Computed values

Formula & Space group & Case & Functional & Remark & Result & measured \\
\hline
Bi$_{3}$AsSe$_{6}$ & No. 160 & +2% equibiaxial strain in (0001), other strain components zero & HISS & - & theoretical smallest direct gap 0.669 eV & - \\
SnSi$_{3}$ & No. 156 & uniaxial [0001] strain of -3%, laterally clamped & HSE & - & theoretical smallest direct gap 0.532 eV & - \\
Te$_{2}$Se & No. 160 & - & MN15 & - & theoretical smallest direct gap 1.930 eV & - \\
ZnGa$_{2}$O$_{4}$ & No. 63 & - & PBEsol+D3 & - & theoretical smallest direct gap 2.055 eV & - \\
In$_{7}$As$_{2}$Sb$_{5}$ & No. 160 & under uniaxial strain of -1.5% in the [11-20] direction & revPBE0 & - & theoretical smallest direct gap 0.342 eV; energy relative to the unstrained cell 1.847 meV/atom; uniaxial stress, positive in tension -1.136 GPa & - \\
Ca$_{2}$PF & No. 59 & +3% equibiaxial strain in (001), other strain components zero & MS1 & - & theoretical smallest direct gap 1.820 eV & - \\
Cs2TiBr6 & Fm-3m & - & r2SCAN+rVV10 & - & theoretical smallest direct gap 1.845 eV & - \\
InVO4 & I41/a & on the lattice of ScVO4 & GGA-PBEsol & - & theoretical smallest direct gap 1.768 eV & - \\
ZnPbP$_{2}$ & No. 122 & +3% equibiaxial strain in (001), other strain components zero & HSE & - & theoretical smallest direct gap 0.265 eV; energy relative to the unstrained cell 18.81 meV/atom; mean in-plane stress, positive in tension 4.056 GPa & - \\
LiZnSO4F & C2/c & - & evGW@r2SCAN & - & theoretical smallest direct gap 8.981 eV & - \\
BaSrAg$_{2}$P$_{2}$ & No. 164 & -3.6% equibiaxial strain in (0001), other strain components zero & HSE & - & theoretical smallest direct gap 1.146 eV; energy relative to the unstrained cell 37.91 meV/atom; mean in-plane stress, positive in tension -7.862 GPa & - \\
NaAlSe$_{2}$ & No. 5 & - & RS-DDH & - & theoretical smallest direct gap 5.084 eV & - \\
Ga4S4TeSe & Imm2 & on the lattice of Al4S4TeSe & HISS & - & theoretical smallest direct gap 3.436 eV & - \\
Al$_{6}$P$_{5}$As & No. 25 & - & HSE & - & theoretical smallest direct gap 2.139 eV & - \\
NaCd$_{2}$InSe$_{3}$S & No. 8 & in the NaCd$_{2}$GaSe$_{3}$S lattice & HSE & - & theoretical smallest direct gap 2.103 eV & - \\
Ca$_{3}$PbF$_{8}$ & No. 221 & under biaxial strain of -0.8% in the (001) plane & TASK & - & theoretical smallest direct gap 7.665 eV & - \\
ScPtSb & No. 216 & in the YPtSb lattice & HSE & - & theoretical smallest direct gap 0.637 eV & - \\
InAlN$_{2}$ & No. 122 & - & BEEF-vdW & - & theoretical smallest direct gap 1.352 eV & Al0.5In0.5N (alloy, wurtzite, P63mc): optical gap = 2.56 eV (film, sputtered on sapphire, degenerate n-type 10^20-10^21 cm-3, Burstein-Moss shifted) \\
BaMg$_{2}$O$_{3}$ & No. 71 & - & PBEsol+D3 & - & theoretical smallest direct gap 3.292 eV & - \\
Mo2SSe2Te & Pm & -2% biaxial strain in the (001) plane & HISS & - & theoretical smallest direct gap 1.764 eV & - \\
RhNaCs2F6 & Fm-3m, No. 225 & +3% equibiaxial strain in (001) & r2SCAN50 & - & theoretical smallest direct gap 8.830 eV & - \\
RbTlSb$_{2}$S$_{4}$ & No. 5 & - & HSE & doubtful: it relaxed to a cell whose proportions differ from the given one's by over 8% & theoretical smallest direct gap 2.153 eV & - \\
MgZn$_{2}$O$_{3}$ & No. 44 & - & PBE0 & - & theoretical smallest direct gap 3.870 eV & MgZn2O3 (alloy, P63mc): band gap = 3.99 eV (film, optical transmission) \\
Tl2Pb2S3 & C2/m & -2% biaxial strain in the (001) plane & r2SCAN+rVV10+SOC & - & theoretical smallest direct gap 0.839 eV & - \\